First-principles data

compound, symmetry, system, experiment, method, result
GePb2Si2C4Sn, P1, -0.5% uniaxial strain along [001], -, HSE06, calculated direct band gap 1.341 eV; total energy per atom referenced to zero strain 0.283 meV per atom; uniaxial stress (tension positive) -1.141 GPa
hexagonal antiperovskite Ba3NSb, -, -, -, PBEsol, calculated direct band gap 0.714 eV
BaSnF6, No. 166, at the lattice parameters of BaIrF6, -, r²SCAN, calculated direct band gap 6.219 eV
P, No. 38, biaxially strained by -2% in the (001) plane, "unstrained P (black phosphorus, Cmce): band gap 0.34 eV (single crystal, literature experiment)", revPBE0, calculated direct band gap 2.398 eV
ordered SrBr0.75Cl1.25, No. 6, +3.6% [100]/[010] shear strain, -, TM, calculated direct band gap 4.956 eV
ordered In0.25Ga0.5Al0.25Sb, No. 38, biaxially strained by -1% in the (100) plane, -, r2SCAN+D4, calculated direct band gap 0.501 eV
CaCu2SiTe4, I-42m, -, -, optB88-vdW, calculated direct band gap 1.174 eV
ordered MgTe0.25Se0.75, No. 221, "+2% (111) biaxial strain, out-of-plane dimension fixed", -, HISS, calculated direct band gap 2.244 eV; total energy per atom referenced to zero strain 8.071 meV per atom; half-trace of the in-plane stress tensor (compression negative) 2.833 GPa
ordered Mg0.5Zn0.5S, No. 26, -, -, LDA, calculated direct band gap 2.475 eV
K3AgO2, Ibam, -, -, r2SCAN+D3(BJ), calculated direct band gap 2.315 eV
RuGa2, Fddd, at 3 GPa, -, HSEsol, calculated direct band gap 1.609 eV
HfSn2S4Se2, Cm, -1.2% biaxial strain in the (001) plane, -, HSE06+D3(BJ), calculated direct band gap 1.624 eV; total energy per atom referenced to zero strain 3.307 meV per atom; half-trace of the in-plane stress tensor (compression negative) -1.973 GPa